With r²SCAN+rVV10, we obtain for MgCu$_{2}$ZrTe$_{4}$ (I$\bar{4}$2m) a volume of 29.6 A^3/atom. Calculations on Be$_{3}$CdTe$_{4}$ (P$\bar{4}$3m) with SCAN+rVV10 yield a volume of 25.2 A^3/atom. Calculations on BeZn3Se3Te (Pmm2) with DFT (r2SCAN) yield a volume of 22.7 A^3/atom. With DFT (r2SCAN), we obtain for CsAu$_{3}$S$_{2}$ (P$\bar{3}$m1) a volume of 30.0 A^3/atom. As measured, it has a volume of 28.11 Å³/atom (diffraction). Calculations on WRh$_{2}$ (Immm) with HISS yield a volume of 14.0 A^3/atom. With hybrid DFT (HSE06), we obtain for inverse perovskite La$_{3}$InO (at 1 GPa) a volume of 25.8 A^3/atom. Calculations on La2S2Se (Immm) with DFT (PBEsol) yield a volume of 32.2 A^3/atom. With LAK, we obtain for TiAl$_{2}$ (Cmcm) a volume of 16.2 A^3/atom. In the lab, TiAl2 (Cmmm) shows a volume of 16.09 Å³/atom (diffraction).